DFT results

## TlAlO₂ (space group No. 155)
DFT (r2SCAN) results
volume: 14.9 Å³/atom
expt.: TlAlO2 (R-3m): volume 14.90 Å³/atom (diffraction)

## RbNaCo₂Cl₆ (space group No. 15)
r2SCAN+U+rVV10 results
volume: 24.9 Å³/atom

## IrCuIn4 (space group P4/mmm)
DFT (r2SCAN) results
volume: 21.1 Å³/atom

## V₂WSi₆ (space group No. 21)
DFT (r2SCAN) results
volume: 12.8 Å³/atom

## Zn₃Ga₃Al₂ (space group No. 2)
DFT (r2SCAN) results
volume: 16.2 Å³/atom

## Sc₂Pd₃Ag₃ (space group No. 194)
DFT (r2SCAN) results
volume: 16.7 Å³/atom

## Li₈As₂Se (space group No. 71)
DFT (r2SCAN) results
volume: 15.4 Å³/atom

## Ba4RhAg (space group C2/c)
r2SCAN+rVV10 results
volume: 40.9 Å³/atom